Calculated properties

Compound  Symmetry  System  Functional  Remark  Result  experiment
CoFe  Pm-3m  -  PBEsol  -  magnetic moment per atom 2.2 μB per atom  saturation moment per atom 2.35 μB (CsCl type (B2), atomically ordered)
InGa3Al2Sb6  Cm  -  PBEsol  -  ΔEf -0.1 eV/atom  -
Zr2CoCu  Pm  -  PBEsol  -  ΔEf -0.3 eV/atom  -
TiTe2  -  2D form  PBEsol  -  WF 4.8 eV  -
ordered CdS0.5Te0.5  P-4m2  +1.5% equibiaxial strain in (110)  r²SCAN  without LO-TO splitting  maximum zone-center phonon frequency (no LO-TO splitting) 228 cm-1  -
ordered Mg0.25Hg0.75S  Amm2  -  PBE+D3(BJ)  -  V/N 25 Å³/atom  -
BaSnS2  P21/c  +1% uniaxial strain parallel to [010]  PBEsol  -  hole effective mass (harmonic mean over directions) 0.395 m0; strain energy Es 0.353 meV atom⁻¹; stress along the uniaxial loading direction (positive for tension) 0.406 GPa  -
SrFeCO2  P4/mmm  +0.75% uniaxial strain parallel to [001]  PBE  -  ⟨ε⊥⟩ -0.151 %  -
NaLiTa2O6  P4/mmm  -  SevenNet-0 (machine-learned potential)  -  ΔEf -2.6 eV/atom  -
MoSSe  P-6m2  strained +6.75% in shear between [11-20] and [1-100]  LDA  doubtful  electron effective mass 0.64 m0  -
SrCd2F6  P-3m1  -  SevenNet-l3i5 (machine-learned potential)  -  lowest optical phonon frequency at Γ (imaginary shown as negative) 66.32 cm-1  -
h-BN  -  +1.5% biaxial (0001) strain at constant perpendicular cell length  GFN1-xTB (tight binding)  -  calculated minimum direct band gap 3.232 eV  BN (hexagonal layered, P63/mmc): smallest direct gap 6.36 eV (film, 300 K, photocurrent excitation spectroscopy)
2H beta-GaSe  -  -2.25% equibiaxial strain in (0001)  PBE+D3(BJ)  -  strain energy Es 9.731 meV atom⁻¹; average in-plane normal stress (+ tensile, − compressive) -2.761 GPa  -
ZrO2  P42/nmc  -1.5% biaxial strain in the (110) plane  MS2  -  calculated bandgap energy 4.4 eV  unstrained ZrO2 (tetragonal, P42/nmc): band gap 5.8 eV
IrCuAl  P3m1  -  PBEsol  -  ΔEf -0.2 eV/atom  -
ScCu2PS2  I4/mmm  -  PBE  -  DOS within ~0.2 eV of EF 0.738 states/eV per atom  -